| Crystal | Space group | System | Functional | Remark | Result | expt. |
|---|---|---|---|---|---|---|
| orthorhombic Al2Ti | Cmmm | Ag atom occupying a Ti lattice site (AgTi), 12.5% Ag-doped | PBEsol+SOC | - | mean density of states in a window of roughly ±0.4 eV centred on E_F 0.483 states/eV per atom | - |
| orthorhombic EuLiO2 | Pnma | (100) facet, 11.3 Å thick film | DFT-HSE06 | doubtful | EA 3.37 eV | - |
| Ba2Hf3O8 | C2/m | (110) surface, 11.4 Å film | TM | - | ionization potential (IP) 4.90 eV | - |
| trigonal AlCo4W | P-3m1 | (10-10) facet, 4.0 Å thick film | WC | - | net spin moment 0.91 Bohr magnetons per atom | - |
| NbS2 | R-3m | sheet, 1 layer | rev-vdW-DF2 | - | theoretical electronic band gap 0.00 eV | bulk NbS2 (P63/mmc): band gap = 0 eV (a metal, no gap) |
| cubic CuNiScMg | F-43m | neutral Ni-on-Mg antisite (NiMg), 32-atom supercell | MGGAC | - | mean density of states in a window of roughly ±0.4 eV centred on E_F 0.647 states/eV per atom | - |
| monoclinic Pb2SrO2Cl2 | C2/m | isolated sheet, layer number N = 1 | TASK | - | theoretical electronic band gap 4.67 eV | - |
| tetragonal Cu2MgGeSe4 | I-42m | (100) facet, 14.3 Å thick film | PBEsol+D3 | - | EA 5.00 eV | - |
| cubic Mn | I-43m | - | DFT-r2SCAN | doubtful | net spin magnetic moment per cell 18.47 μ_B; largest single-site spin moment (m_max) 4.250 μ_B | ordered moment = 0.5 μB (α (A12), for Mn, 24g2 site) |
| orthorhombic AlAuS2 | Ibam | Cd atom occupying an Al lattice site (CdAl), on 1 of 8 sublattice sites | HSE06+D3(BJ) | - | theoretical widest band gap in the vicinity of the Fermi level 1.936 eV; theoretical E_LUMO − E_HOMO 0.000 eV | - |
| LuScZrO5 | Cmc21 | neutral Sc vacancy, 32-atom cell, from the pure elements | DFT-PBEsol | - | formation energy E_f 13.93 eV | - |
| orthorhombic CuAuBa2 | Amm2 | (110) facet, 9.7 Å thick film | DFT-r2SCAN | - | surface energy γ 0.47 J m-2 | - |
| YRh2As2 | P4/nmm | (100) surface, 4.2 Å film | MS1 | - | work function φ 4.23 eV | - |
| LaSc2Al2 | P4/mbm | (100) surface, 12.8 Å film | DFT-HSE06 | - | mean density of states in a window of roughly ±0.2 eV centred on E_F 0.700 states/eV per atom | - |
| ErAl3C3 | P63/mmc | - | HSEsol | - | mean density of states in a window of roughly ±0.4 eV centred on E_F 0.007 states/eV per atom; largest single-site spin moment (m_max) 2.992 μ_B | - |
| tetragonal In6Pt4Ba | I-42m | - | r²SCAN+SOC | - | volume 22.9 Å3/atom | - |
| ScHfNi | - | (001) film, about 8 Å thick (on the ordered crystal's own axes), with Si for the outermost Sc | DFT-PBEsol | doubtful: the average over energy may be far from the value at the Fermi level itself, and can even change the other way | mean density of states in a window of roughly ±0.2 eV centred on E_F 0.831 states/eV per atom | - |
| Pd7CuP2 | I4/mmm | (100) surface, 3.9 Å film | BEEF-vdW | doubtful: it includes the strain energy of another functional's geometry | surface energy γ 1.11 J m-2 | - |
| orthorhombic VHfGe | Fmmm | - | LAK | - | mean density of states in a window of roughly ±0.4 eV centred on E_F 0.479 states/eV per atom | - |
| monoclinic ZnPdLa3 | C2/m | (110) facet, 10.4 Å thick film | DFT-HSE06 | - | mean density of states in a window of roughly ±0.2 eV centred on E_F 0.697 states/eV per atom | - |
| Hf2Se3Te | Pm | Bi substituting for Se (site 2 of 3), 1 in 12 | PET-OMat-S+D3(BJ) (machine-learned potential) | - | substitution energy 2.48 eV | - |
| Ag2CdGeS4 | Pmn21 | As substituting for S (site 2 of 3), 1 in 16 | SevenNet-0 (machine-learned potential) | - | substitution energy 1.09 eV | - |
| trigonal TaSc2Ba3O9 | P-3m1 | - | HSE03 | - | mean density of states in a window of roughly ±0.4 eV centred on E_F 0.469 states/eV per atom | - |
| tetragonal Mn3TaTi2 | P4/mmm | (110) facet, 6.3 Å thick film | WC | doubtful: it includes the strain energy of another functional's geometry | surface energy γ 3.09 J m-2 | - |
| La4AlSbSe2 | P2/m | - | DFT-HSE06 | - | volume 31.1 Å3/atom | - |
| tetragonal BiInAu2Ba | I-4m2 | - | DFT-HSE06 | doubtful: it includes the strain energy of another functional's geometry | E_form -0.55 eV per atom | - |
| CuIn3 | P21/m | - | BEEF-vdW | doubtful: it includes the strain energy of another functional's geometry | E_form 0.08 eV per atom | - |
| cubic ZnRa2TeO6 | Fm-3m | Ga atom occupying a Zn lattice site (GaZn), on 1 of 4 sublattice sites | DFT-HSE06 | doubtful: it includes the strain energy of another functional's geometry | substitution energy 0.34 eV | - |
| rhombohedral Sn6CuNi | R-3 | (10-10) facet, 8.9 Å thick film | DFT-PBEsol | doubtful: the cells may differ in a second way, such as a distortion that only some of them made, so their differences needn't come from the stated change | surface energy γ 0.56 J m-2 | - |
| tetragonal AuPt | P4/nmm | (101) facet, 10.6 Å thick film | DFT-PBEsol | - | work function φ 5.42 eV | - |
| Sc2PBi | P63/mmc | As substituting for Bi, 1 in 8 | PET-OMat-S (machine-learned potential) | - | substitution energy -0.81 eV | - |
| rhombohedral InSr2NaBr6 | R3 | neutral Br monovacancy (VBr) (site 2 of 2), 30-atom supercell | DFT-HSE06 | - | mean outward NN displacement Δr around the defect -0.235 Å; greatest distance moved by any host atom 1.014 Å | - |